First-principles data

At the LDA level, cubic SrTiO3 shows a cell volume per atom of 11.5 Å^3/atom. In experiments on it, the volume is 11.91 Å³/atom (diffraction).

At the LDA level, ReVS4 (space group P-6m2) shows a theoretical VBM–CBM gap of 0.00 eV.

At the PET-OMat-S (machine-learned potential) level, Sb5Ga2N7 (space group R3m) (remark: doubtful: it relaxed to a cell whose proportions differ from the given one's by over 8%) shows a cell volume per atom of 19.8 Å^3/atom.

According to PBE+D3(BJ), WS2 (space group P63/mmc) (+1.2% equibiaxial strain in (0001)) has a lattice parameter a of 3.191 Å, a c lattice constant of 12.08 Å, a crystal density of 7.733 g/cm3, an average nearest-neighbour interatomic distance of 2.415 Å, a minimum first-shell coordination distance d_min of W of 2.415 Å and a longest W bond length in the first coordination shell of 2.415 Å. When unstrained WS2 (2H, P63/mmc) is measured, a = 3.16 Å. When unstrained WS2 (P63/mmc) is measured, the density is 7.6 g/cm³.

According to PET-OMat-S (machine-learned potential), Zr3Ge3N8 (space group R3) has a G_H of 52.08 GPa, a VRH Young's modulus of 135.9 GPa, a second-order elastic constant C11 of 154.7 GPa, a second-order elastic constant C12 of 70.90 GPa, a second-order elastic constant C13 of 86.26 GPa and a second-order elastic constant C33 of 301.0 GPa.

At the r²SCAN level, Pt3Zn3Sn2 (space group P-6m2) (remark: doubtful: it includes the strain energy of another functional's geometry) shows a formation energy per atom of -0.26 eV per atom.

According to PET-MAD-S 1.6 (machine-learned potential), Cu2CdTiTe4 (space group I-42m) (+0.5% uniaxial strain along [110]) has a cell volume per atom of 29.0 Å^3/atom.

According to PBE, Ti4Nb4Si5Ge3 (space group Pm) has a density of states N(E) averaged over approximately E_F ± 0.4 eV of 0.547 states/eV per atom.

At the PBEsol level, CaPd2As2 (space group I4/mmm) (under biaxial strain of -4.5% in the (001) plane, other dimensions fixed) shows a lowest Γ-point phonon frequency excluding acoustic modes (imaginary reported as negative) of 79.00 1/cm.

According to CHGNet 0.3.0 (machine-learned potential), AlBNAs (space group R3m) (-1.5% biaxial strain in the (0001) plane) (remark: without LO-TO splitting) has a maximum zone-center phonon frequency (no LO-TO splitting) of 602 1/cm.

At the GFN1-xTB (tight binding) level, 3R-MoS2 (space group R3m) (uniaxial strain ∥ [0001]: -1%) (remark: doubtful: it relaxed to a cell whose proportions differ from the given one's by over 8%) shows a cell volume per atom of 17.6 Å^3/atom. Measurements on unstrained MoS2 (R3m) find a volume of 17.73 Å³/atom (diffraction).

According to MACE-MPA-0 (machine-learned potential), HfV3O8 (space group P-4m2) has a cell volume per atom of 9.9 Å^3/atom.

At the PBE level, Ta2GeC (space group P3m1) shows a cell volume per atom of 17.2 Å^3/atom.

At the PBE level, InGa2AlO6 (space group Cm) shows a formation energy per atom of -2.03 eV per atom.

At the PBE level, Pr2Pd9Ni12Ge6 (space group Fm-3m) shows a formation energy per atom of -0.30 eV per atom.

At the SevenNet-l3i5 (machine-learned potential) level, cubic InAs (space group F-43m) (remark: without LO-TO splitting) shows a maximum zone-center phonon frequency (no LO-TO splitting) of 197 1/cm. In experiments on InAs (F-43m), the highest zone-centre phonon is 218.7 cm⁻¹ (zinc blende, 300 K, micro-Raman backscattering).